Computed values

SbF3 (P63/mmc) by HSE03 → theoretical E_gap 5.18 eV [experimental value: SbF3 (Ama2): optical gap = 4.3 eV (UV-vis-NIR absorption edge)]
MnNiSb2 (P-3m1) by HSE12 (remark: not the ground state) → theoretical E_gap 0.00 eV
Li2SrGeSe4 (I-42m), under 2 GPa pressure by GAM → theoretical E_gap 1.45 eV
TaSn3Se8 (P2/m) by r2SCAN+rVV10 → theoretical E_gap 0.00 eV